Simulation summary

formula & symmetry & system & functional & remark & highest phonon wavenumber at q = 0 (without LO–TO splitting) [cm^-1] & experiment \\
\hline
Al$_{2}$InNAs$_{2}$ & #119 & - & PBEsol & without LO-TO splitting & 433 & - \\
RuNbGe$_{2}$ & #119 & - & PET-OMat-S (machine-learned potential) & without LO-TO splitting & 274 & - \\
MgCaGe$_{2}$O$_{6}$ & #148 & - & PET-OMAD-S (machine-learned potential) & without LO-TO splitting & 639 & - \\
Heusler Ga$_{2}$RhLi & - & - & LDA & without LO-TO splitting & 400 & - \\
strontium disilicide (SrSi$_{2}$) & #164 & - & r²SCAN & without LO-TO splitting & 416 & - \\
AuPt & #166 & - & r²SCAN & without LO-TO splitting & 165 & - \\
AlInMgO$_{4}$ & #160 & - & PBEsol & without LO-TO splitting & 703 & - \\
tetragonal diplatinum silicide & - & +3% isotropic strain within the (001) plane & PET-MAD-S 1.6 (machine-learned potential) & without LO-TO splitting & 300 & - \\
cubic gallium(III) phosphide & - & -0.8% isotropic strain within the (001) plane & PBEsol & without LO-TO splitting & 361 & unstrained GaP (F-43m): highest zone-centre phonon 364.8 cm⁻¹ (far-infrared ellipsometry) \\
MoTiSi & #109 & - & r²SCAN & without LO-TO splitting & 424 & - \\
PbSb2O6-type strontium metaantimonate & #162 & - & PET-OMAD-S (machine-learned potential) & without LO-TO splitting & 632 & - \\
SnAu$_{2}$Hf & #225 & - & PBEsol & without LO-TO splitting & 113 & - \\
beta′-AgMg & - & +4.5% (001) biaxial strain, out-of-plane dimension fixed & PET-MAD-S 1.6 (machine-learned potential) & without LO-TO splitting & 171 & - \\
hexagonal potassium antimonide & - & - & PBEsol & without LO-TO splitting & 132 & - \\
GaAlN2 & P3m1 & - & PBEsol & without LO-TO splitting & 767 & - \\
Al$_{3}$CuCo & #156 & - & EAM (force field) & without LO-TO splitting & 320 & - \\